Calculated properties

At the DFT (r2SCAN) level, InGaSb2 [R-3m] shows a calculated VBM–CBM gap of 0.00 eV. Experiment gives Ga0.5In0.5Sb (alloy, F-43m) a band gap of 0.43 eV.

According to MS2, AlN5Sc4 [I4/m, No. 87] has a calculated VBM–CBM gap of 0.58 eV.

According to DFT (LDA), Zn4SbB3O10 [Cm] has a calculated VBM–CBM gap of 2.18 eV.

At the GW (G0W0@PBE) level, half-Heusler PtSbY shows a calculated VBM–CBM gap of 0.66 eV. When it is measured, the band gap is 0.16 eV (high-temperature resistivity).

According to HSE06@PBE, cubic BaO3Sn [Pm-3m, No. 221] (under biaxial strain of +1.5% in the (111) plane) has a calculated VBM–CBM gap of 2.19 eV. Measurements on unstrained BaO3Sn (perovskite, Pm-3m) find a band gap of 3.1 eV.

According to GW (G0W0@LDA), BaBi2Mg2 [P-3m1, No. 164] has a calculated VBM–CBM gap of 0.92 eV.

According to PBE0@PBE, BiAsSe2Te [R3m] (on the lattice of BiSbSe2Te) has a calculated VBM–CBM gap of 1.25 eV.

According to DFT-PBEsol, an isolated sheet of S2Sn (in-plane strain: +0.75%, biaxial) has a calculated VBM–CBM gap of 1.48 eV.